First-principles data

| formula | symmetry | theory | remark | calculated energy band gap [eV] | measured |
|---|---|---|---|---|---|
| tetragonal Pd₂Nd₂O₅ | P4₂/m, no. 84 | r²SCANh | 4f levels left out | 2.44 | - |
| tetragonal Ti₄Sr₃BaO₁₂ | P4/mmm, no. 123 | HSE06 | - | 3.32 | Ba0.25Sr0.75TiO3 (alloy, Pm-3m): band gap = 3.4 eV (film, UV-vis spectrophotometry) |
| Sr2MnTiO5 | Ima2 | r²SCAN+U | - | 1.17 | - |
| hexagonal In₄Rh₂Ho₃ | P-6, no. 174 | r²SCAN+rVV10 | 4f levels left out | 0.00 | - |
| tetragonal ordered ZnTe₀.₂₅Se₀.₇₅ | I-42m, no. 121 | HSE06 | - | 2.30 | - |
| β-Si₃N₄ | - | HSE06 | - | 5.79 | Si3N4 (amorphous): band gap = 5.0 eV (approximate value) |
| Ga3O3N | R-3m | r²SCAN | - | 2.40 | - |
| tetragonal AuMg₂ | I4/mcm, no. 140 | r²SCAN | - | 0.00 | - |